{"formula": "ordered PdGe0.5Si0.5", "sg": "Fm-3m", "xc": "MACE-MPA-0 (machine-learned potential)", "formation energy [eV per atom]": -0.25}
{"formula": "BaAuAl2Ge", "sg": "I4mm", "xc": "HSE06", "lowest zone-center optical phonon frequency (negative if imaginary) [cm^-1]": 84.43}
{"formula": "In3AlSb3As", "sg": "Cm", "xc": "r²SCAN", "computed VBM–CBM gap [eV]": 0.42}
{"formula": "TiIrRuSn", "sg": "I-4m2", "xc": "GGA-PBEsol", "lowest zone-center optical phonon frequency (negative if imaginary) [cm^-1]": 130.4}
{"formula": "Ga4PN2Sb", "sg": "R3m", "xc": "r²SCAN", "atomic volume [Å³ per atom]": 17.5}
{"formula": "Mg2Zn3S2Se3", "sg": "R3m", "xc": "GGA-PBEsol", "computed minimum direct band gap [eV]": 1.605}
{"formula": "Ca2AuSi", "sg": "Fm-3m", "xc": "PET-OMAD-S (machine-learned potential)", "C11 [GPa]": 46.16, "C12 [GPa]": 55.92, "C44 [GPa]": 40.24}
{"formula": "MgInSc2Ni", "sg": "Cmcm", "xc": "GGA-PBEsol", "electronic density of states near the Fermi level (within about 0.4 eV) [states/eV per atom]": 0.600, "highest Γ-point phonon frequency of the simulation cell [cm^-1]": 261.6}
{"formula": "LiLa2O3H", "sg": "Immm", "xc": "r²SCAN", "formation energy [eV per atom]": -2.79}
{"formula": "YBi3O4Se2", "sg": "Amm2", "xc": "mBEEF", "harmonic average of the effective mass of holes over crystal directions [mₑ]": 0.535, "excess enthalpy over a mechanical mixture of I4/mmm Bi2O2Se and I4/mmm Y2O2Se [meV per atom]": 2.420}
{"formula": "Y2NiAg", "sg": "Amm2", "case": "+6.75% shear strain between [001] and [100]", "xc": "HSE06", "electronic density of states near the Fermi level (within about 0.2 eV) [states/eV per atom]": 0.526, "average band velocity magnitude at EF [10⁵ m/s]": 4.778, "E_strain [meV per atom]": 8.240, "τ_shear [GPa]": 1.707}
{"formula": "Ti3N", "sg": "P6322", "xc": "PET-OMat-S (machine-learned potential)", "bulk modulus [GPa]": 153}
{"formula": "SiPtO4", "sg": "I41md", "xc": "HSE06", "formation energy [eV per atom]": -1.58}
{"formula": "Co4GaAl2Sn", "sg": "Pmmm", "xc": "LDA", "net spin moment [μB per atom]": 0.20}
{"formula": "HfPdNi2Ge2", "sg": "P4mm", "xc": "r²SCAN", "formation energy [eV per atom]": -0.45}
{"formula": "SrMgAuGa", "sg": "R3m", "xc": "r²SCAN", "ρ0λ along c [10⁻¹⁶ Ω m²]": 31.91}
{"formula": "Ga5AlSb6", "sg": "P31m", "xc": "r²SCAN+SOC", "remark": "doubtful: it includes the strain energy of another functional's geometry", "formation energy [eV per atom]": -0.23}
{"formula": "Ti2MoCN2", "sg": "I4/mmm", "xc": "LDA", "electronic density of states near the Fermi level (within about 0.2 eV) [states/eV per atom]": 0.428}
{"formula": "Pt2Zn2Sn", "sg": "P-3m1", "xc": "SevenNet-0 (machine-learned potential)", "atomic volume [Å³ per atom]": 18.4}
{"formula": "BaPt3P", "sg": "P4mm", "xc": "r²SCAN", "electronic density of states near the Fermi level (within about 0.2 eV) [states/eV per atom]": 0.549, "direction-averaged ωp [eV]": 3.972, "intraband plasma frequency ωp (E ∥ ab) [eV]": 3.630, "intraband plasma frequency ωp (E ∥ c) [eV]": 4.579, "mean ρ0 × λ over crystal directions [10⁻¹⁶ Ω m²]": 16.73, "ab-plane ρ × λ [10⁻¹⁶ Ω m²]": 19.20}
{"formula": "beta-gallium oxide", "sg": "C2/m", "case": "+1.5% biaxial strain in the (010) plane", "xc": "HSE06", "atomic volume [Å³ per atom]": 10.8, "observed": "unstrained Ga2O3 (C2/m): volume 10.44 Å³/atom (273 K, diffraction)"}
{"formula": "CsBi2F7", "sg": "Cmmm", "xc": "HSE06", "lattice parameter a [Å]": 7.308, "cell length b [Å]": 11.97, "cell length c [Å]": 4.554, "ρ [g/cm^3]": 5.703, "⟨dNN⟩ [Å]": 2.400, "minimum distance from F to its nearest neighbors [Å]": 2.283}
{"formula": "In3Al4P4As3", "sg": "R3m", "case": "at 3 GPa", "xc": "HSE06", "relative volume change [%]": -3.659}
{"formula": "KIBr2", "sg": "P63/mmc", "xc": "r²SCAN", "harmonic average of the effective mass of holes over crystal directions [mₑ]": 1.991}
{"formula": "Mg3CdSSeTe2", "sg": "Cm", "case": "at 3 GPa", "xc": "r²SCAN", "lowest zone-center optical phonon frequency (negative if imaginary) [cm^-1]": 51.73, "one-third of the trace of the high-frequency dielectric tensor": 5.065, "long-wavelength refractive index n∞ averaged over polarisation directions": 2.251}
{"formula": "ordered Cd0.2Zn0.8O", "sg": "C2/m", "xc": "r²SCAN", "formation energy [eV per atom]": -1.44}
{"formula": "WRh6Sn", "sg": "P4/mmm", "xc": "r²SCAN", "formation energy [eV per atom]": -0.32}
{"formula": "BaPtZnIn", "sg": "R3m", "case": "-0.75% uniaxial strain along [0001]", "xc": "LDA", "atomic volume [Å³ per atom]": 24.9}
{"formula": "Mn2OSe", "sg": "I-42d", "case": "on the lattice of Cd2OSe", "xc": "HSE06", "net spin moment [μB per atom]": 2.50}
{"formula": "Nb5Cr", "sg": "Cmmm", "xc": "GGA-PBEsol", "atomic volume [Å³ per atom]": 16.5}
{"formula": "RbC", "sg": "P-62m", "xc": "DD-PBE0", "computed minimum direct band gap [eV]": 6.479}
{"formula": "aluminum phosphide", "sg": "P42/mnm", "case": "+3% biaxial strain in the (100) plane, other dimensions held", "xc": "LDA", "remark": "without LO-TO splitting", "maximum zone-center phonon frequency (no LO-TO splitting) [cm^-1]": 427}